Task: estimate the SevenNet-0+D3(BJ) (machine-learned potential) result for ScInN2 [I41/amd].
Answer: mean atomic volume 12 A^3/atom

Task: estimate the PET-OMat-S (machine-learned potential) result for Ca2Pb [Fm-3m].
Answer: mean atomic volume 37 A^3/atom

Task: estimate the rev-vdW-DF2 result for CdSn2O3 [P4/nmm].
Answer: mean atomic volume 19 A^3/atom

Q: What does PBE+rVV10L give for CrFeZnIn [P4mm]?
A: The mean atomic volume is 15 A^3/atom.

Q: What does rigid-ion Morse (force field) give for Ruddlesden-Popper Sr2SnO4 [I4/mmm] (under biaxial strain of -1.2% in the (100) plane)?
A: The mean atomic volume is 15 A^3/atom.

Q: What does RPBE+D3 give for S [P3121] (remark: doubtful: it relaxed to a cell whose proportions differ from the given one's by over 8%)?
A: The mean atomic volume is 27 A^3/atom.
In the lab, S (Fddd) shows a volume of 25.76 Å³/atom (298 K, diffraction).

Task: estimate the MACE-MPA-0 (machine-learned potential) result for FeB-type TiSi [Pnma].
Answer: mean atomic volume 15 A^3/atom

Q: What does Stillinger-Weber (force field) give for Cd3S2Se [P3m1] (at p = 3 GPa)?
A: The mean atomic volume is 25 A^3/atom.

Task: estimate the rigid-ion Morse (force field) result for B4 ZnO (under biaxial strain of +1.5% in the (0001) plane).
Answer: mean atomic volume 12 A^3/atom
Measurements on unstrained ZnO (P63mc) find a volume of 11.90 Å³/atom (293 K, diffraction).

Q: What does Stillinger-Weber (force field) give for CdZnSSe [P3m1] (-2.4% [0001] uniaxial strain)?
A: The mean atomic volume is 24 A^3/atom.

Task: estimate the PET-OMAD-S (machine-learned potential) result for WPO5 [Pnma] (+2% [010] uniaxial strain).
Answer: mean atomic volume 14 A^3/atom
In experiments on unstrained WPO5 (Pna21), the volume is 13.67 Å³/atom (diffraction).

Task: estimate the RPBE result for MgO2 [R-3m].
Answer: mean atomic volume 11 A^3/atom

Task: estimate the GGA-PBE result for Mn3Pd20P6 [Fm-3m].
Answer: mean atomic volume 15 A^3/atom

Task: estimate the r²SCAN result for Zr2AlC MAX phase [P63/mmc].
Answer: mean atomic volume 17 A^3/atom

Q: What does GGA-PBE give for Ni3Si [Pm-3m]?
A: The mean atomic volume is 11 A^3/atom.

Q: What does GGA-PBEsol give for stannite Cu2HgGeS4 [I-42m] (under biaxial strain of +2% in the (001) plane)?
A: The mean atomic volume is 20 A^3/atom.
Measurements on unstrained Cu2HgGeS4 (I-42m) find a volume of 19.84 Å³/atom (diffraction).